Pt$_{4}$Sc$_{2}$Mg$_{2}$B [I4/mmm]
functional: GGA-PBEsol
volume per atom: 16 Å3/atom

Rb2NaRhBr6 [P-3m1]
functional: GGA-PBEsol
B$_{0}$: 9 GPa

ordered Hf$_{0.5}$Zr$_{0.5}$N [P4/mmm]
functional: PET-OMat-S (machine-learned potential)
elastic Debye temperature θ$_{D}$: 516.9 K

ordered Sc$_{0.5}$Al$_{0.5}$N [R3m], +2% strain applied along the [0001] axis
functional: PET-MAD-S 1.6 (machine-learned potential)
directionally averaged lattice thermal conductivity κ$_{L}$ at room temperature: 76.37 W m-1 K-1
phonon thermal conductivity κ$_{ph}$ in the plane normal to c at room temperature: 89.29 W m-1 K-1
c-axis lattice thermal conductivity at room temperature: 50.52 W m-1 K-1
average lattice thermal conductivity of the isotopically pure crystal at room temperature: 76.41 W m-1 K-1

LiSi2As3 [Imm2]
functional: HSE06 hybrid DFT
remark: without LO-TO splitting
highest-frequency Γ mode without LO–TO splitting: 431 1/cm

Mg2Hg4Se5Te [P3m1]
functional: GGA-PBEsol
remark: without LO-TO splitting
highest-frequency Γ mode without LO–TO splitting: 279 1/cm

Ga$_{2}$Nb$_{6}$C [P4/mmm]
functional: GGA-PBEsol
B$_{0}$: 190 GPa

Ca$_{2}$BaO$_{3}$ [Immm]
functional: MS1
electron effective mass: 0.63 m_e

PtAgMg$_{2}$Sb$_{2}$ [P$\bar{4}$m2]
functional: PET-OMAD-S (machine-learned potential)
volume per atom: 22 Å3/atom

RuCu8 [I4/mmm], at 12 GPa
functional: HSE06 hybrid DFT
calculated energy gap: 0.0 eV

Sn$_{3}$S$_{3}$Se$_{2}$Te [R3]
functional: optB88-vdW
volume per atom: 27 Å3/atom

Sr2CuO2F2 [I4/mmm]
functional: HSE06 hybrid DFT
ΔH$_{f}$: -2.7 eV atom⁻¹

GeSi$_{2}$ [I4$_{1}$/amd], +2% strain applied along the [100] axis
functional: GLLB-SC
calculated E$_{g}$^dir: 0.622 eV

RbSi [P3m1]
functional: r2SCAN+D4
near-Fermi-level density of states (DOS, window half-width ≈ 0.2 eV): 0.342 states/eV per atom

Ca2SnO4 [I4/mmm]
functional: GGA-PBEsol
calculated E$_{g}$^dir: 3.377 eV
measured: Ca2SnO4 (Pbam): band gap = 5.05 eV

ordered Sn$_{0.25}$Si$_{0.75}$ [Pmma]
functional: WC
near-Fermi-level density of states (DOS, window half-width ≈ 0.2 eV): 0.129 states/eV per atom

ZrY$_{2}$N$_{3}$ [P$\bar{3}$m1]
functional: PET-OMAD-S (machine-learned potential)
ΔH$_{f}$: -1.9 eV atom⁻¹

Cd$_{2}$Mg$_{4}$Te$_{3}$S$_{3}$ [P1]
functional: GGA-PBEsol
calculated E$_{g}$^dir: 1.568 eV

Zn$_{2}$CuPd$_{3}$ [P4/mmm]
functional: PBEsol+SOC
near-Fermi-level density of states (DOS, window half-width ≈ 0.4 eV): 0.283 states/eV per atom

ordered Hf$_{0.6}$Zr$_{0.4}$S$_{1.2}$Se$_{0.8}$ [P3m1], 0.5 GPa
functional: HISS
calculated energy gap: 1.2 eV

ordered Mg$_{1.5}$Zn$_{0.5}$OS [Pmm2]
functional: GGA-PBEsol
remark: doubtful: the cell and its end members may not have kept one structure
alloy formation enthalpy from the Pmmn parent compounds Mg$_{2}$OS and Zn$_{2}$OS: -35.09 meV atom⁻¹

YIn$_{3}$Sb$_{2}$Te$_{6}$ [Cm]
functional: HSE06 hybrid DFT
calculated E$_{g}$^dir: 1.047 eV

SnSi6C [P-42m]
functional: MS2
ΔH$_{f}$: 0.3 eV atom⁻¹

Cs2RbSbF6 [R3]
functional: GGA-PBEsol
remark: doubtful: two programs disagree under PBEsol
electron effective mass: 1.80 m_e

BiCa$_{3}$Ba$_{3}$Sb$_{2}$H$_{3}$ [R32]
functional: GGA-PBEsol
calculated energy gap: 0.7 eV

K2AcLaSe4 [P2/m]
functional: SevenNet-l3i5 (machine-learned potential)
ΔH$_{f}$: -1.8 eV atom⁻¹

tetragonal VLaO$_{4}$
functional: r2SCAN meta-GGA
remark: without LO-TO splitting
highest-frequency Γ mode without LO–TO splitting: 884 1/cm
measured: VLaO4 (P21/c): highest zone-centre phonon = 882 cm⁻¹ (single crystal, polarized Raman)

Hg$_{3}$PbSe$_{2}$Te$_{2}$ [Cm]
functional: HSE06 hybrid DFT
remark: doubtful
directionally averaged hole effective mass (harmonic mean): 0.260 m_e

SrNiCu2 [R3m]
functional: DFT-LDA
near-Fermi-level density of states (DOS, window half-width ≈ 0.2 eV): 0.469 states/eV per atom
mean carrier speed at the Fermi energy: 5.280 10⁵ m/s

Sc2ZnGeO6 [R-3]
functional: SevenNet-0 (machine-learned potential)
remark: without LO-TO splitting
highest-frequency Γ mode without LO–TO splitting: 652 1/cm

ordered Hf$_{0.5}$Ti$_{0.5}$Si$_{2}$C$_{3}$ [Cm]
functional: HSE06 hybrid DFT
ΔH$_{f}$: -0.1 eV atom⁻¹

GeSi$_{5}$C$_{6}$ [C222]
functional: r2SCAN meta-GGA
remark: without LO-TO splitting
highest-frequency Γ mode without LO–TO splitting: 884 1/cm